Computed values

Neutral V_Zn in orthorhombic Cs2Zn3Se4 in Ibam was studied in r2SCAN+rVV10, where its total magnetic moment change ΔM upon vacancy formation equals 0.00 μ_B.
CsScAu2Sb2 in P63/mmc was studied in r²SCAN, where its density ρ equals 7.73 g cm⁻³, its E_hull (compound itself excluded from the hull) equals -5 meV/atom, its atomization energy per atom equals 3.47 eV/atom and its N(E_F) equals 0.26 per eV per atom.
orthorhombic Li2C2 in Cmce was studied in HSE, where its computed minimum vertical gap between the valence and conduction bands equals 4.90 eV.
Ag_i in tetragonal Mg25SnSe27 in I4mm was studied in r2SCAN+rVV10, where its volume occupied by a single inserted Ag atom equals 8.4 Å3 and its Ag-induced change in net cell magnetic moment (one atom added) equals 0.00 μ_B.
cubic BeGa2O4 in Fd-3m was studied in r²SCAN, where its rigidity modulus equals 128 GPa and its elastic modulus equals 319 GPa.
Within r2SCANh, orthorhombic Sr7Cu16SnO24 in Pmm2 is found to have a V/N of 13.3 Å3/atom.
Within r²SCAN, neutral V_Mg in tetragonal Mg2FeIr5B2 in P4/mbm (Mg-rich) is found to have a formation enthalpy of 3.17 eV.
Within r2SCAN+rVV10, a (001) slab of tetragonal BaIr2As2 in I4/mmm is found to have a γ_surf of 0.78 J m-2.
CuGeO3 in P2/m was studied in r2SCAN+U+rVV10, where its V/N equals 12.6 Å3/atom. Measurements on CuGeO3 (Pmma) find a volume of 11.98 Å³/atom (diffraction).
A (001) slab of monoclinic La2MgSiN4 in P21/m was studied in HSE06, as a correction to r2SCAN+rVV10, where its HSE06 ionization potential of the most stable surface equals 3.16 eV and its EA (HSE06) equals 1.33 eV.
Within r²SCAN, a (010) slab of orthorhombic La2PbBi in Cmcm is found to have a ΔE_ads of undissociated N2 at the r²SCAN level of -0.86 eV.
rhombohedral CaPaBi2 in R-3m was studied in r²SCAN, where its ΔH_f equals -0.70 eV/atom.